r2SCAN gives orthorhombic MnPd$_3$Cu$_4$ [No. 71] a B$_0$ of 161 GPa.
r2SCAN predicts that orthorhombic Ag$_2$MnSnS$_4$ [No. 31] has a B$_0$ of 56 GPa.
r2SCAN predicts that orthorhombic Ba$_2$SeO$_5$ [No. 42] has a B$_0$ of 40 GPa.
PBEsol gives tetragonal V$_2$Ru$_3$In [No. 123] a B$_0$ of 218 GPa.
r2SCAN predicts that LuTa7O19 [P-6c2] has a B$_0$ of 202 GPa.
r2SCAN gives tetragonal zinc chloride [No. 122] a B$_0$ of 10 GPa. When ZnCl2 (phase not stated) is measured, the bulk modulus is 15.1 GPa (low-pressure phase).
r2SCAN predicts that tetragonal Li$_3$RhAl$_4$ [No. 139] has a B$_0$ of 79 GPa.
r2SCAN predicts that tetragonal ordered Hf$_{0.5}$Zr$_{0.5}$Co$_2$B$_2$ [No. 123] has a B$_0$ of 252 GPa.
r2SCAN gives rhombohedral Mg$_7$Hf(BO$_3$)$_6$ [No. 148] a B$_0$ of 126 GPa.
r2SCAN gives orthorhombic auric oxide [No. 43] a B$_0$ of 104 GPa.
r2SCAN predicts that cubic magnesium iron hydride [No. 225] has a B$_0$ of 85 GPa. In the lab, Mg2FeH6 (Fm-3m) shows a bulk modulus of 75.4 GPa (powder, high-pressure synchrotron X-ray diffraction).
r2SCAN predicts that orthorhombic potassium formate [No. 63] has a B$_0$ of 23 GPa.
r2SCAN gives tetragonal ScAu$_2$ [No. 139] a B$_0$ of 132 GPa.
r²SCAN+U gives triclinic GeV$_2$O$_6$ [No. 2] a B$_0$ of 153 GPa.
r²SCAN+rVV10 predicts that Mn3Si2Se6 [P-31c] has a B$_0$ of 50 GPa.
r²SCAN+rVV10 gives BaSi6N8 [Imm2] a B$_0$ of 174 GPa.
r2SCAN predicts that rhombohedral SrBiMnFeO$_6$ [No. 146] has a B$_0$ of 158 GPa.
r2SCAN gives triclinic Ba$_3$Al$_3$N$_5$ [No. 2] a B$_0$ of 102 GPa.
r2SCAN gives MnCoAl2 [P4/mmm] a B$_0$ of 118 GPa.
r²SCAN+U predicts that rhombohedral MgTi$_3$O$_6$ [No. 148] has a B$_0$ of 154 GPa.
r2SCAN predicts that Ti7Sn3H2 [Cmmm] has a B$_0$ of 114 GPa.
r2SCAN predicts that rhombohedral HfZrCN [No. 160] has a B$_0$ of 255 GPa.
r2SCAN predicts that orthorhombic CaAg [No. 63] has a B$_0$ of 38 GPa.
revTPSS gives ZrCo2Si2 [I4/mmm] a B$_0$ of 206 GPa.